Calculated properties

tetragonal Ba-122 [I4/mmm] / PET-OMat-S (machine-learned potential) / atomic volume: 20.1 Å³ per atom [experiment: volume 20.43 Å³/atom (293 K, diffraction)]
magnesium chromite [Cmc2_1], -1% [001] uniaxial strain / rigid-ion Morse (force field) / atomic volume: 9.5 Å³ per atom [experiment: unstrained MgCr2O4 (Fd-3m): volume 10.33 Å³/atom (diffraction)]